Simulation summary

crystal & space group & case & functional & remark & result & observed \\
\hline
monoclinic indium tribromide & C2/m & - & PBEsol+D3 & - & volume per atom 30 Å³/atom & volume = 30.33 Å³/atom (diffraction) \\
Sc4CoSb & C2/c & - & PET-OMat-S+D3(BJ) (machine-learned potential) & - & bulk elastic modulus 69 GPa & - \\
orthorhombic Sr$_{3}$VN$_{3}$ & Cmcm & neutral N vacancy defect (Va$_{\mathrm{N}}$) (site 1 of 2), relative to the pure elements, supercell of 28 atoms & BLYP & doubtful: it includes the strain energy of another functional's geometry & defect formation energy 3.8 eV & - \\
monoclinic HgZn$_{2}$Te$_{3}$ & Cc & (0 1 0) facet, t$_{film}$ = 6.6 Å & DFT (r2SCAN) & - & computed VBM–CBM gap 1.7 eV & - \\
wolframite-type magnesium molybdate & - & - & TASK & - & computed minimum direct band gap 3.479 eV & MgMoO4 (C2/m): optical gap = 4.97 eV (the energy at which the edge's Urbach tails converge, from 100 to 500 K, by optical absorption, on a single crystal) \\
triclinic AgHgF$_{6}$ & P$\bar{1}$ & neutral F vacancy defect (Vac$_{\mathrm{F}}$) (site 3 of 3), relative to the pure elements, supercell of 32 atoms & SOGGA11 & doubtful: it includes the strain energy of another functional's geometry & defect formation energy -0.7 eV & - \\
monoclinic TlCuBiCl$_{6}$ & C2 & (1 0 0) facet, t$_{film}$ = 3.5 Å & DFT (PBEsol) & - & E$_{vac}$ − E$_{VBM}$ 6.2 eV & - \\
Mn2Al & Fmmm & - & DFT (PBEsol) & doubtful: it relaxed to a cell whose proportions differ from the given one's by over 8% & near-Fermi-level density of states (DOS, window half-width ≈ 0.4 eV) 0.801 states/eV per atom & - \\
tetragonal CuAu$_{5}$Sn$_{4}$ & I4 & (1 1 0) facet, t$_{film}$ = 11.8 Å & hybrid DFT (HSE06) & - & near-Fermi-level density of states (DOS, window half-width ≈ 0.2 eV) 0.285 states/eV per atom & - \\
Zr2CoNi2PdGe3 & Amm2 & - & PET-OMat-S (machine-learned potential) & - & bulk elastic modulus 152 GPa & - \\
trigonal KNiIrCl$_{6}$ & P312 & neutral H interstitial (H$_{\mathrm{i}}$), relative to the pure elements, supercell of 27 atoms & hybrid DFT (HSE06) & doubtful: it includes the strain energy of another functional's geometry & defect formation energy 1.4 eV & - \\
monoclinic La$_{2}$Ir$_{2}$RhHg & C2/m & - & PET-MAD-S 1.6 (machine-learned potential) & - & formation energy -0.6 eV/atom & - \\
Co$_{2}$PtAl$_{3}$ & - & (110)-oriented film, thickness: approx. 8 Å, indexing: ordered cell, substitution: Ru for outermost Al & DFT (PBEsol) & - & mean nearest-neighbor separation 2.458 Å; geometric thickness (center to center of the outermost atoms) 6.021 Å; d$_{NN}$ between a substituted site and the rest of the film 2.418 Å & - \\
orthorhombic MgSc$_{2}$In & Pmmm & neutral In vacancy defect (Vac$_{\mathrm{In}}$), calculated in a cell of 32 atoms & hybrid DFT (HSE06) & - & near-Fermi-level density of states (DOS, window half-width ≈ 0.4 eV) 0.669 states/eV per atom & - \\
hexagonal Pd$_{3}$Ni$_{3}$Ge$_{2}$Si & P$\bar{6}$2m & (10$\bar{1}$0) facet, t$_{film}$ = 10.7 Å & DFT (r2SCAN) & - & mean nearest-neighbor separation 2.358 Å; vertical distance between the film's topmost and bottommost nuclei 9.223 Å; minimum atomic pair distance r$_{min}$ 2.283 Å & - \\
Fr2RuF6 & P-3m1 & - & r2SCAN+rVV10 & - & spin polarization near the Fermi level -100 %; maximum local spin moment 1.327 μB & - \\
tetragonal MgHfNi$_{2}$Bi$_{2}$ & I$\bar{4}$2d & - & PET-OMat-S+D3(BJ) (machine-learned potential) & without LO-TO splitting & highest Γ-point phonon frequency 245 cm^-1 & - \\
AgInSe2 & Pna21 & (010) surface, 12.8 Å film & PBEsol+D3 & doubtful: it includes the strain energy of another functional's geometry & surface formation energy 0.5 J m-2 & - \\
tetragonal FePtCu$_{2}$ & I$\bar{4}$m2 & (1 0 0) facet, t$_{film}$ = 5.5 Å & EAM (force field) & - & surface formation energy 2.1 J m-2 & - \\
monoclinic Ga$_{4}$Al$_{2}$PAs$_{5}$ & Pm & neutral Al vacancy defect (Vac$_{\mathrm{Al}}$) (site 2 of 2), calculated in a cell of 24 atoms & hybrid DFT (HSE06) & - & computed widest gap in the density of states around E$_{F}$ 0.963 eV; computed HOMO-LUMO energy gap ΔE$_{HL}$ 0.000 eV & - \\
tetragonal Hf$_{2}$NbAl & P4/mmm & neutral Al vacancy defect (Vac$_{\mathrm{Al}}$), relative to the pure elements, supercell of 32 atoms & DFT (r2SCAN) & - & defect formation energy 3.1 eV & - \\
hexagonal ScZrPd$_{4}$Ga$_{2}$ & P$\bar{6}$m2 & neutral Zr self-interstitial (Zr$_{\mathrm{i}}$), relative to the pure elements, supercell of 32 atoms & r2SCAN+SOC & doubtful: it includes the strain energy of another functional's geometry & defect formation energy 0.5 eV & - \\
tetragonal CaZn$_{2}$GaSi & I$\bar{4}$m2 & (1 0 0) facet, t$_{film}$ = 6.0 Å & DFT (r2SCAN) & - & work function φ 3.9 eV & - \\
hexagonal ordered ScSe$_{0.5}$S$_{0.5}$ & P6$_{3}$/mmc & - & DFT (r2SCAN) & - & lattice constant a 3.722 Å; c-axis lattice parameter 12.61 Å; ρ 4.411 g/cm^3; mean nearest-neighbor separation 2.614 Å; minimum atomic pair distance r$_{min}$ 2.559 Å & - \\
rhombohedral AlBiS$_{2}$ & R$\bar{3}$m & (11$\bar{2}$0) facet, t$_{film}$ = 5.2 Å & PET-OMAD-S (machine-learned potential) & - & surface formation energy 0.5 J m-2 & - \\
monoclinic SrPSe$_{3}$ & P2$_{1}$/c & substitutional S on the Se site (S$_{\mathrm{Se}}$) (site 2 of 3), substituted fraction x = 1/24 & RS-DDH & - & computed widest gap in the density of states around E$_{F}$ 3.582 eV; computed HOMO-LUMO energy gap ΔE$_{HL}$ 3.582 eV & - \\
tetragonal Ti$_{4}$MnCu & P4/mmm & neutral antisite Cu on the Mn sublattice (Cu$_{\mathrm{Mn}}$), relative to the pure elements, supercell of 24 atoms & DFT (r2SCAN) & doubtful: a missing or small moment may come from starting with too little spin, or none & defect formation energy -0.4 eV & - \\
monoclinic Lu$_{3}$ScH$_{4}$O$_{4}$Se$_{4}$ & Cm & - & BEEF-vdW & doubtful & reciprocal of the direction-averaged inverse hole effective mass 0.742 m_0 & - \\
monoclinic Bi$_{3}$AsSe$_{2}$ & C2/c & - & DFT (PBEsol) & without LO-TO splitting & highest Γ-point phonon frequency 151 cm^-1 & - \\
trigonal Ba$_{3}$AgSb$_{2}$O$_{9}$ & P$\bar{3}$m1 & neutral antisite Ag on the Sb sublattice (Ag$_{\mathrm{Sb}}$), calculated in a cell of 45 atoms & DFT (r2SCAN) & - & avg. 1NN radial relaxation around the defect (+ outward, − inward) 0.166 Å; max. displacement of host atoms 0.204 Å & - \\
tetragonal GaAl$_{3}$P$_{2}$As$_{2}$ & P$\bar{4}$m2 & neutral antisite Al on the Ga sublattice (Al$_{\mathrm{Ga}}$), relative to the pure elements, supercell of 32 atoms & PET-OMat-S+D3(BJ) (machine-learned potential) & - & defect formation energy -0.4 eV & - \\
Ba5ZnIn2 & - & (010) film, about 7 Å thick (on the ordered crystal's own axes), with Ca for the outermost Ba & DFT (r2SCAN) & - & computed VBM–CBM gap 0.0 eV & - \\